First-principles data

Q: What does GGA-PBEsol give for CuMnAs (P4/nmm) (ε_biax = -2% in the (001) plane) (remark: not the ground state; without LO-TO splitting)?
A: The highest-frequency Γ mode without LO–TO splitting is 260 cm^-1.

Task: estimate the GGA-PBEsol result for RbSnAs (R3m) (remark: without LO-TO splitting).
Answer: highest-frequency Γ mode without LO–TO splitting 212 cm^-1

Q: What does r²SCAN give for AgCu7 (P4/mmm) (remark: without LO-TO splitting)?
A: The highest-frequency Γ mode without LO–TO splitting is 250 cm^-1.

Task: estimate the PET-OMAD-S (machine-learned potential) result for TaNbSi (Fmmm) (remark: without LO-TO splitting).
Answer: highest-frequency Γ mode without LO–TO splitting 381 cm^-1

Q: What does r²SCAN give for MnCrAl (P4/nmm) (remark: without LO-TO splitting)?
A: The highest-frequency Γ mode without LO–TO splitting is 418 cm^-1.

Task: estimate the rev-vdW-DF2 result for MgAl2Te4 (R-3m) (remark: without LO-TO splitting).
Answer: highest-frequency Γ mode without LO–TO splitting 390 cm^-1

Q: What does HSE give for CdZnSeTe (I212121) (remark: without LO-TO splitting)?
A: The highest-frequency Γ mode without LO–TO splitting is 191 cm^-1.

Task: estimate the HSE result for MgCdSn2P2As2 (P1) (uniaxial ε_[100] = +3%, ε_⊥ = 0) (remark: without LO-TO splitting).
Answer: highest-frequency Γ mode without LO–TO splitting 337 cm^-1

Task: estimate the rev-vdW-DF2 result for SrRu2O6 (P-31m) (remark: without LO-TO splitting).
Answer: highest-frequency Γ mode without LO–TO splitting 645 cm^-1
As measured, it has a highest zone-centre phonon of 632.5 cm⁻¹ (layered hexagonal, Ru honeycomb, powder, 300 K, polarized Raman).

Q: What does PET-MAD-S 1.6+D3(BJ) (machine-learned potential) give for YHBr2 (P63/mmc) (under biaxial strain of +2.4% in the (0001) plane, other dimensions fixed) (remark: without LO-TO splitting)?
A: The highest-frequency Γ mode without LO–TO splitting is 1034 cm^-1.

Task: estimate the r²SCAN result for W3Si4 (I4/mmm) (+3.38% shear, axes [110] and [001]) (remark: without LO-TO splitting).
Answer: highest-frequency Γ mode without LO–TO splitting 445 cm^-1

Q: What does GGA-PBEsol give for Cu2GaBS4 (I-4) (+1.5% uniaxial strain along [100]) (remark: without LO-TO splitting)?
A: The highest-frequency Γ mode without LO–TO splitting is 610 cm^-1.